Computed values

With HSE06 hybrid DFT, we obtain for the (010) surface of Mg2GeO4 (space group Pbam) (9.0 Å film) a calculated minimum vertical band gap of 5.070 eV. Experiment gives Mg2GeO4 (spinel, Fd-3m) an optical gap of 5.1 eV (film, spectroscopic ellipsometry).
Calculations on a freestanding sheet of GaTeSiAs (space group P3m1) (2 monolayers) with vdW-DF-C09 (remark: doubtful) yield a calculated minimum vertical band gap of 0.856 eV.
With HSE12s, we obtain for ZnRb₂AsH (space group P2₁/m) a calculated minimum vertical band gap of 2.319 eV.
Calculations on ordered HgS₀.₄Te₀.₆(100) surface (space group I4̄m2) (8.9-Å-thick slab) with HSEsol (remark: doubtful: the cells may differ in a second way, such as a distortion that only some of them made, so their differences needn't come from the stated change) yield a calculated minimum vertical band gap of 1.034 eV.
Calculations on ordered In₀.₈Ga₀.₂As (space group R3m) with r2SCAN meta-GGA (remark: doubtful: the gap is so narrow that the bands may be crossed or inverted) yield a calculated minimum vertical band gap of 0.021 eV. When In0.8Ga0.2As (alloy, F-43m) is measured, the band gap is 0.51 eV (film, 300 K, direct; epitaxial single crystal on (100) GaAs, n = 1e17-1e18 cm-3, electroreflectance).
Calculations on Ag₂GeO₃(100) surface (space group Cmc2₁) (9.7-Å-thick slab) with HSE06 hybrid DFT yield a calculated minimum vertical band gap of 2.143 eV.
With HSE06 hybrid DFT, we obtain for HgS(100) surface (space group Pmmn) (8.4-Å-thick slab) a calculated minimum vertical band gap of 1.651 eV. Experimentally, bulk HgS (P3221) has a band gap of 2.0 eV.
Calculations on Pb₂CsF₅ (space group I4/mmm) with HSEsol yield a calculated minimum vertical band gap of 4.815 eV.